Simulation summary

Task: estimate the MACE-MPA-0 (machine-learned potential) result for NbVCSn in Pmm2, No. 25 (at 10 GPa).
Answer: atomic volume 16.0 Å³/atom

Task: estimate the DFT-PBEsol result for Zr2HfO6 in Immm.
Answer: atomic volume 10.7 Å³/atom

Task: estimate the rigid-ion Morse (force field) result for SnGe2SiO8 in Immm (+3% uniaxial strain along [001]).
Answer: atomic volume 10.0 Å³/atom

Task: estimate the PET-OMat-S (machine-learned potential) result for cubic PTO.
Answer: atomic volume 12.5 Å³/atom
Experiment gives PbTiO3 (P4mm) a volume of 12.62 Å³/atom (298 K, diffraction).

Task: estimate the SCAN result for MgS in F-43m.
Answer: atomic volume 22.4 Å³/atom
In the lab, MgS (Fm-3m) shows a volume of 17.61 Å³/atom (diffraction).

Task: estimate the DFT-PBE result for ZrTiO4 in I-4m2 (+2% biaxial strain in the (001) plane).
Answer: atomic volume 13.3 Å³/atom

Q: What does PET-MAD-S 1.6 (machine-learned potential) give for YPt<sub>2</sub>InBi in P4/nmm, No. 129 (remark: doubtful: it relaxed to a cell whose proportions differ from the given one's by over 8%)?
A: The atomic volume is 23.8 Å³/atom.

Q: What does DFT-PBEsol give for CdHgSTe in R3m?
A: The atomic volume is 29.7 Å³/atom.

Task: estimate the rigid-ion Morse (force field) result for Ba2SrCaTi4O12 in I4/mmm.
Answer: atomic volume 12.3 Å³/atom

Q: What does DFT-PBEsol give for silver(I) iodide in F-43m, No. 216 (sphalerite-type input structure)?
A: The atomic volume is 33.5 Å³/atom.
When it is measured, the volume is 34.31 Å³/atom (diffraction).

Q: What does DFT-r2SCAN give for B2 PdAl in Pm-3m, No. 221 (at 5 GPa)?
A: The atomic volume is 13.8 Å³/atom.

Task: estimate the DFT-PBE result for MoNb2N3 in P-3m1.
Answer: atomic volume 10.6 Å³/atom